- aurous chloride (I41/amd): HSE06 hybrid DFT magnetization M 0.00 Bohr magnetons per atom
- Lu2Mn3FeB4 (P42/mcm): r2SCAN meta-GGA site magnetic moment (max.) 2.64 μ_B, μ0M 0.00 T, absolute DOS spin polarization at EF 0.0 %, energy of the lowest non-ferromagnetic order relative to the ferromagnetic state -55 meV per magnetic atom
- lutetium oxide hydroxide (R3m): HSE06 hybrid DFT calculated minimum vertical gap between the valence and conduction bands 6.35 eV
- As2PoTe2 (C2/m): r²SCAN+rVV10 (remark: the crystal is unstable) energy liberated on incorporation of O2 4.38 eV per molecule
- VTmTeO6 (P-421m): r²SCAN+rVV10 bulk modulus K 92 GPa
- Ir2CsAs2 (I4/mmm): r2SCAN meta-GGA formation energy from the elements -0.57 eV per atom
- caesium silver bismuth bromide (R-3m): HSEsol mean atomic volume 35.9 Å3/atom
- KNaCl2 (R-3m): r²SCAN with spin-orbit coupling split-off energy Δ0 at the VBM in r²SCAN 0.124 eV, valence-band-edge spin splitting calculated with r²SCAN 0.000 meV, valence-band-edge Rashba constant calculated with r²SCAN 0.00 eV Å, CB-edge spin splitting Δc from r2SCAN 0.000 meV, r²SCAN conduction-band-edge Rashba constant 0.00 eV Å
- AlOs5Ta2B2 (P4/mbm): DFT (PBE) volumetric mass density 17.17 g cm⁻³, energy relative to competing phases -13 meV/atom, crystal binding energy relative to isolated atoms 7.87 eV per atom, DOS at EF 0.52 per eV per atom
- CrBaS2 (P4/nmm): DFT (PBE) magnetization M 0.00 Bohr magnetons per atom
- Rb2SbBrCl4 (P1): DD-RSH-CAM with spin-orbit coupling calculated energy band gap 5.52 eV
- trizinc diarsenide (P-4m2): HSE06 hybrid DFT mean atomic volume 20.5 Å3/atom [observed: Zn3As2 (Pn-3m): volume = 19.61 Å³/atom (diffraction)]